AcCoO₃ [Pm3̄m, cubic] was studied in r2SCAN, where its V/N equals 11.8 Å^3/atom.
Within r2SCAN, LiAlB₂ [R3m, rhombohedral] is found to have a V/N of 11.1 Å^3/atom.
Within r2SCAN, YAuSb [F4̄3m, cubic] is found to have a V/N of 25.9 Å^3/atom.
Within r2SCAN, RbRu2As2 [I4/mmm] is found to have a V/N of 22.8 Å^3/atom.
cubic Laves phase HfW₂ was studied in r2SCAN+rVV10, where its V/N equals 18.1 Å^3/atom. In experiments on it, the volume is 18.16 Å³/atom (diffraction).
Within PBE, Na₂AuAs [Cmcm, orthorhombic] is found to have a V/N of 23.2 Å^3/atom.
PH₂Cl [P2₁2₁2₁, orthorhombic] was studied in r2SCAN+D4, where its V/N equals 17.0 Å^3/atom.
NaAg₂MoF₆ [Fm3̄m, cubic] was studied in r2SCAN+U, where its V/N equals 14.4 Å^3/atom.
Within r2SCAN+rVV10, TlHg₂SbTe₄ [R3̄m, rhombohedral] is found to have a V/N of 34.4 Å^3/atom.
Ti₅GeTe₂ [I4/mcm, tetragonal] was studied in r2SCAN, where its V/N equals 17.4 Å^3/atom.
Within PBE, PtIn2 [Fm-3m] is found to have a V/N of 22.6 Å^3/atom. In experiments on it, the volume is 21.37 Å³/atom (diffraction).
Within r2SCAN+U, Cr₂NbO₆ [P2₁, monoclinic] is found to have a V/N of 10.4 Å^3/atom.
CaMnH₃ [Pm3̄m, cubic] was studied in r2SCAN, where its V/N equals 9.8 Å^3/atom.
Within r2SCAN, hollandite-type KV₄O₈ is found to have a V/N of 11.1 Å^3/atom. As measured, KV4O8 (I4/m) has a volume of 11.13 Å³/atom (diffraction).
MgMnS₂ [Pbcn, orthorhombic] was studied in r2SCAN, where its V/N equals 17.5 Å^3/atom.
CrSBr [I4₁md, tetragonal] was studied in PBE, where its V/N equals 22.0 Å^3/atom.
Within r2SCAN, VNi₅Be₂ [P4/mmm, tetragonal] is found to have a V/N of 9.8 Å^3/atom.
Within r2SCAN, IrAsTe [P2₁3, cubic] is found to have a V/N of 19.9 Å^3/atom.
Within r2SCAN+U, AgPdVO₄ [Fdd2, orthorhombic] is found to have a V/N of 12.9 Å^3/atom.
AgSbTe2 [R-3m] was studied in HSE06, where its V/N equals 28.3 Å^3/atom. In experiments on AgSbTe2 (P4/mmm), the volume is 27.91 Å³/atom (293 K, diffraction).
Within r2SCAN, SrAlBO₄ [I4̄, tetragonal] is found to have a V/N of 12.6 Å^3/atom.
Within r2SCAN+U, Sr₂TaVO₆ [C2, monoclinic] is found to have a V/N of 12.5 Å^3/atom.
Within r2SCAN, NiAlGe [I4/mmm, tetragonal] is found to have a V/N of 14.9 Å^3/atom.
Within r2SCAN, RbCaBr₃ [Pnma, orthorhombic] is found to have a V/N of 35.1 Å^3/atom.